TiO2-II, +2% biaxial strain in the (100) plane, other dimensions held | DFT-LDA (remark: doubtful) | electron effective mass 1.80 electron masses; vs expt.: unstrained TiO2 (anatase, I41/amd): electron mass = 1 m_e (single crystal)
Pb2ScTaO6 in Amm2, no. 38 | RPBE (remark: doubtful) | electron effective mass 0.41 electron masses
Mg2ZnO3 in C2/m, -1% biaxial strain in the (010) plane | GGA-PBEsol | electron effective mass 0.29 electron masses
ordered In0.5Al0.5YN2 in P3m1, no. 156 | GGA-PBEsol | electron effective mass 0.17 electron masses
Ba3In2O6 in I4/mmm | DFT-LDA | electron effective mass 0.29 electron masses
spinel CdY2S4 in Fd-3m | SCAN | electron effective mass 0.26 electron masses
As3Ga2AlN6 in Cm | GGA-PBEsol (remark: doubtful) | electron effective mass 0.39 electron masses
CdSc2O4 in Fd-3m, no. 227 | WC | electron effective mass 0.35 electron masses
CrF2 in P21/c, +1.5% uniaxial strain along [100] | LAK | electron effective mass 2.56 electron masses
CdGeO3 in R-3c, no. 167 | r2SCAN meta-GGA | electron effective mass 0.21 electron masses
YScSi2O7 in C2/c, no. 15, C2 order with 33% unlike pairs | GGA-PBEsol | electron effective mass 2.47 electron masses
tausonite (SrTiO3), at 1.5 GPa | GGA-PBEsol | electron effective mass 0.53 electron masses; vs expt.: SrTiO3 (Pm-3m): electron mass = 1.5 mₑ (a cyclotron mass, at a low temperature, by quantum oscillations, on electron-doped single crystals)
Sr2HfSnO6 in P4/mmm, no. 123, at 2.5 GPa | GGA-PBEsol | electron effective mass 0.32 electron masses
h-BN | DFT-LDA | electron effective mass 0.50 electron masses
ordered W0.5Mo0.5SSe in P-6m2, no. 187 | GFN1-xTB (tight binding) | electron effective mass 0.59 electron masses
HfGe2SiO8 in Cmmm, +1.2% uniaxial strain along [010] | GGA-PBEsol | electron effective mass 0.33 electron masses
ordered AlP0.4As0.6 in R3m, no. 160, on the lattice of Ga5P2As3 | GGA-PBEsol | electron effective mass 0.32 electron masses
Sr2YTaO6 in Amm2, on the lattice of Sr2ScTaO6 | GGA-PBEsol (remark: doubtful) | electron effective mass 0.52 electron masses
monoclinic InSe | optB88-vdW | electron effective mass 0.21 electron masses; vs expt.: InSe (phase not stated): electron mass = 0.143 m_e
YLuAl2O6 in P-3m1, no. 164, +1.2% uniaxial strain along [0001] | SCAN | electron effective mass 0.39 electron masses
TaSbO5 in Amm2 | GGA-PBE | electron effective mass 0.46 electron masses
InAuS3 in C2/c, +2.4% biaxial strain in the (100) plane | RPBE+D3 | electron effective mass 0.74 electron masses
ordered CaZr0.5Ti0.5O3 in I4/m, no. 87 | GGA-PBEsol (remark: doubtful) | electron effective mass 0.92 electron masses
Cd3Zn3STe5 in Cm, no. 8 | GLLB-SC | electron effective mass 0.11 electron masses